With DFT-PBE, we obtain for CoTiSn (P63/mmc) (+1.5% biaxial strain in the (10-10) plane) a density of states N(E) averaged over approximately EF ± 0.2 eV of 0.945 states/eV per atom, an E_strained − E_unstrained of 3.485 meV atom⁻¹ and an average in-plane normal stress (+ tensile, − compressive) of 2.492 GPa. With rigid-ion Morse (force field), we obtain for Zn2SiO4 (I-42d) (-0.75% biaxial strain in the (001) plane) an E_strained − E_unstrained of 0.388 meV atom⁻¹ and an average in-plane normal stress (+ tensile, − compressive) of -0.703 GPa. Calculations on Al2InScN4 (P-42m) with DFT-PBEsol (remark: doubtful) yield a mh* (harmonic average over directions) of 1.676 m_e. When unstrained TiN (rock-salt (B1), Fm-3m) is measured, the band gap is 0 eV (a metal, no gap). Calculations on rock-salt titanium nitride (Fm-3m) (under uniaxial strain of +1.6% in the [111] direction) with DFT-PBEsol yield a calculated band gap of 0.00 eV. Experiment gives unstrained InAs (zinc blende, F-43m) a highest zone-centre phonon of 217.3 cm⁻¹ (300 K, Raman). With GFN1-xTB (tight binding), we obtain for zinc-blende InAs (F-43m) (+2.25% biaxial strain in the (110) plane, other dimensions held) (remark: without LO-TO splitting) a highest optical phonon frequency at Γ of 212 1/cm. With DFT (LDA), we obtain for ScGaO3 (P1) (lattice parameters set to GaAlO3 values) a calculated band gap of 2.74 eV. Calculations on NiBr2 (nickel bromide) (P4_2/mnm) with vdW-DF-C09 (remark: doubtful) yield a lowest q = 0 optical phonon frequency ν_opt (minus sign if imaginary) of 30.73 1/cm. With DFT-r2SCAN, we obtain for MgZnO2 (C2/m) (+1% uniaxial strain along [010]) a lowest q = 0 optical phonon frequency ν_opt (minus sign if imaginary) of 126.6 1/cm, an ε∞ (isotropic average) of 3.833 and an isotropically averaged refractive index n(λ → ∞) of 1.958. With PBE+D3(BJ), we obtain for TiPBr (P3m1) ((0001) in-plane biaxial strain of -0.5%) an out-of-plane strain normal to (0001) of 0.166 %. With PET-MAD-S 1.6 (machine-learned potential), we obtain for ordered HfSe1.5Te0.5 (P-3m1) (P-3m1 chemical order, 12% hetero-pairs) (remark: doubtful: it includes the strain energy of another functional's geometry) a heat of formation of -1.39 eV atom⁻¹. With CHGNet 0.3.0 (machine-learned potential), we obtain for AlBN2 (P3m1) (-1.2% uniaxial strain along [0001]) (remark: without LO-TO splitting) a highest optical phonon frequency at Γ of 1001 1/cm. With DFT-PBEsol, we obtain for Re3Mo (Pmm2) a lowest q = 0 optical phonon frequency ν_opt (minus sign if imaginary) of 88.90 1/cm.